Simulation summary

With DFT-PBEsol, we obtain for tetragonal PbTiO<sub>3</sub> a static dielectric constant κ of 77.7. In experiments on it, the static permittivity is 190 (298 K).

With DFT-PBEsol, we obtain for Cs<sub>2</sub>LiBiBr<sub>6</sub> (Fm-3m) (+1% uniaxial strain parallel to [111]) a static dielectric constant κ of 16.9.

Calculations on AlCl3 (#12) (+1.2% biaxial strain parallel to (001)) with PBE+D3(BJ) yield a static dielectric constant κ of 5.7.

With DFT-PBEsol, we obtain for anatase (TiO<sub>2</sub>) (at p = 9 GPa) a static dielectric constant κ of 41.6. As measured, TiO2 (anatase, I41/amd) at ambient pressure has a static permittivity of 31 (298 K, at 1 MHz).

With DFT-PBE, we obtain for wurtzite AlN (P6<sub>3</sub>mc) (biaxially strained by +1% in the (0001) plane) a static dielectric constant κ of 9.0. Experiment gives unstrained AlN (wurtzite, P63mc) a static permittivity of 8.5 (approximate).

With DFT (LDA), we obtain for LiBS<sub>2</sub> (P3m1) (-2% uniaxial strain parallel to [0001]) a static dielectric constant κ of 11.7.

Calculations on RbCdF3 (Pm-3m) (-0.75% biaxial strain in the (110) plane) with DFT-PBE yield a static dielectric constant κ of 15.2.

Calculations on KAlF<sub>4</sub> (I-4m2) with DFT-PBE yield a static dielectric constant κ of 6.4.

Calculations on orthorhombic ZnSiN<sub>2</sub> (+1.5% axial strain along [100] at fixed cross-section) with DFT-PBEsol yield a static dielectric constant κ of 9.9.

Calculations on SnCO<sub>4</sub> (Cc) with DFT-PBE yield a static dielectric constant κ of 8.6.

With DFT-PBEsol, we obtain for Be<sub>3</sub>ZnO<sub>4</sub> (Pm) a static dielectric constant κ of 8.2.

With DFT-PBEsol, we obtain for GeO<sub>2</sub> (I4<sub>1</sub>/amd) (in the unit cell of TiO<sub>2</sub>) a static dielectric constant κ of 14.0. Experiment gives unstrained GeO2 (phase not stated) a static permittivity of 7.44 (in the basal plane, 298 K, infrared).

With DFT-PBEsol, we obtain for rhombohedral BaTiO<sub>3</sub> (R3m) (biaxially strained by +4.5% in the (0001) plane) a static dielectric constant κ of 31.6. As measured, unstrained BaTiO3 (trigonal, R3m) has a static permittivity of 500 (173 to 203 K, approximate, below 1e8 Hz).

With DFT-PBE, we obtain for KNaGeF<sub>6</sub> (F-43m) a static dielectric constant κ of 5.3.

Calculations on HgSO<sub>4</sub> (F-43m) with PBEsol+U yield a static dielectric constant κ of 5.8.

With DFT-PBEsol, we obtain for Zn4S3Se (P3m1) a static dielectric constant κ of 9.3.

Calculations on 2H-AlP with DFT-PBE yield a static dielectric constant κ of 10.5. In the lab, AlP (zincblende, F-43m) shows a static permittivity of 9.8.

Calculations on SnSiO4 (Cmmm) (-3% biaxial strain in the (001) plane) with DFT-r2SCAN yield a static dielectric constant κ of 13.5.

Calculations on beta-Si<sub>3</sub>N<sub>4</sub> (P6<sub>3</sub>/m) (biaxially strained by -0.8% in the (10-10) plane) with DFT-PBEsol yield a static dielectric constant κ of 8.2. In the lab, unstrained Si3N4 (P63/m) shows a static permittivity of 7.9 (ceramic, hot-pressed, at 10 GHz).

Calculations on ilmenite CdTiO3 (R-3) with DFT (LDA) yield a static dielectric constant κ of 20.7. Measurements on CdTiO3 (R-3) find a static permittivity of 27 (powder, in the basal plane, infrared reflectance).

With DFT-PBEsol, we obtain for InGa<sub>2</sub>YN<sub>4</sub> (P-42m) a static dielectric constant κ of 12.8.

With DFT-PBE, we obtain for CaMg<sub>2</sub>Sb<sub>2</sub> (P-3m1) (-1.2% uniaxial strain parallel to [1-100]) a static dielectric constant κ of 17.4.

Calculations on zinc-blende GeC (F-43m) with DFT-PBEsol yield a static dielectric constant κ of 11.0.

With DFT-PBE, we obtain for ordered Hf<sub>0.5</sub>Zr<sub>0.5</sub>O<sub>2</sub> (Cmmm) (biaxially strained by +1.5% in the (001) plane) a static dielectric constant κ of 37.9. Experiment gives Hf0.5Zr0.5O2 (alloy, Pca21) a static permittivity of 33.66 (at 100 kHz, 12 nm ALD ferroelectric film between TiN electrodes, annealed at 500 °C, from butterfly-shaped voltage sweep, capacitance-voltage).